Benchmark for C5H9N9 (P21/m)

Volume: expt.: 9.32 Å³/atom (200 K, diffraction) | calculated: r²SCAN+rVV10 8.55 Å³/atom